Calculated properties

| Compound | Space group | System | experimental value | Method | Remark | Result |
|---|---|---|---|---|---|---|
| BaAg2Ga | R-3m | (11-20) surface, 4.6 Å film | - | optB88-vdW | doubtful: it includes the strain energy of another functional's geometry | surface energy 0.8 J/m² |
| Nb₅S₂Se₂ | C2/m, No. 12 | - | - | DFT (PBEsol) | - | lattice constant a 13.58 Å; lattice constant b 3.343 Å; lattice constant c 9.461 Å; density 7.265 g/cm³; mean distance to the nearest neighbour 2.524 Å; β of the conventional cell 133.0 ° |
| Ge₅PbSi₃Sn | Cm, No. 8 | - | - | LAK | - | energy of mixing from Sn2Si3Ge5 and Pb2Si3Ge5 in the Imm2 structure 1.533 meV/atom |
| RuNiGe2 | Pmn21 | (100) surface, 7.9 Å film | - | DFT (PBE) | - | work function 4.6 eV |
| Co₂Fe₃Ni₃ | P4̄m2, No. 115 | Zn_{Ni} (site 1 of 3), 16.7% Zn substitution | - | DFT (LDA) | - | density of states within about 0.4 eV of the Fermi level 1.015 states/eV per atom; spin polarisation near the Fermi level -38.52 %; net spin moment of the cell 23.84 μB; largest spin moment on one atom 2.566 μB |
| ZrVC2 | P4/mmm | N substituting for C (next to 4 V and 2 Zr), 1 in 16 | - | DFT (LDA) | - | lattice constant a 3.170 Å; lattice constant c 4.334 Å; mean distance from the doped site to its 6 nearest neighbours 2.309 Å; change in volume per atom 2.638 % |
| SrCa4La3 | Im-3m | - | - | DFT (r2SCAN) | - | bulk modulus 21 GPa |
| Pt₂Si₃ | P6₃/mmc, No. 194 | - | - | rSCAN | - | density of states within about 0.2 eV of the Fermi level 0.269 states/eV per atom |
| (010)-oriented PdSeTe surface | C2/m, No. 12 | 5.9 Å thick layer | - | RPBE | doubtful: it includes the strain energy of another functional's geometry | surface energy 0.4 J/m² |
| beta-tin nitride | - | - | - | PET-OMat-S (machine-learned potential) | without LO-TO splitting | highest zone-center phonon frequency 734 cm⁻¹ |
| MoS₃SeW | Pm, No. 6 | - | - | optB86b-vdW | - | hole mass (harmonic mean over directions) 0.739 m_e |
| α-MgH2 | P42/mnm | - | volume 10.27 Å³/atom (diffraction) | DFT (PBE) | - | volume 10 Å³ per atom |